When HgZnI4 in #11 is calculated with r2SCAN, the average in-plane electron effective mass (r2SCAN) is 0.27 m₀.
We ran PBEsol on Nb2W in #139 and found that its volume is 17 A^3/atom.
When LiGaGeSe4 in I-4 is calculated with r2SCAN+rVV10, the E_f is -0.7 eV/atom.
We ran r2SCAN on Na2CdSn in #194 and found that its volume is 27 A^3/atom. As measured, it has a volume of 27.25 Å³/atom (diffraction).
We ran r2SCAN on PbGeS3 in #62 and found that its calculated band-gap energy is 0.7 eV. Experiment gives PbGeS3 (monoclinic, P21/c) a band gap of 2.4 eV.
We ran r2SCAN, for the best-conducting or the mean polarisation on Mg3AuGa5 in P-62m and found that its first plasmon energy Ep (best-conducting or mean polarisation) is 14.07 eV.
When NaInSi2O6 in #15 is calculated with HSE06 (remark: without LO-TO splitting), the ω_max(Γ) is 1049 cm^-1.
We ran r2SCAN on CsNbWO6 in #9 and found that its calculated band-gap energy is 3.4 eV. Measurements on CsNbWO6 (alloy, Fd-3m) find a band gap of 3.5 eV (diffuse reflectance).
We ran r2SCAN+rVV10 on MoO2Cl2 in #42 and found that its volume is 21 A^3/atom.
We ran r2SCAN+rVV10 on LiLaTe2 in P21/c (remark: without LO-TO splitting) and found that its ω_max(Γ) is 353 cm^-1.
We ran r2SCAN+rVV10 on GaAlAs2 in #156 (remark: without LO-TO splitting) and found that its ω_max(Γ) is 389 cm^-1.
When CoVO3 in #2 is calculated with r2SCAN+U, the volume is 10 A^3/atom.
We ran r2SCAN+rVV10 on MgGa2ZrN4 in #160 and found that its E_f is -1.1 eV/atom.
We ran r2SCAN on Y2AlGe2 in #127 and found that its ρ is 5.51 g/cm^3, its signed distance to the hull of all other phases (positive above) is 24 meV/atom, its cohesive energy of the solid is 4.72 eV/atom and its total density of states (TDOS) at EF is 0.38 per eV per atom.
When Cr5O12 in #148 is calculated with r2SCAN+U, the largest atomic magnetic moment is 2.28 μB, the net magnetization is 0.00 T and the FM stabilisation energy against the most favourable competing order is -16 meV per magnetic atom.
When Be3AsP in I212121 is calculated with HSE06, the calculated band-gap energy is 1.3 eV.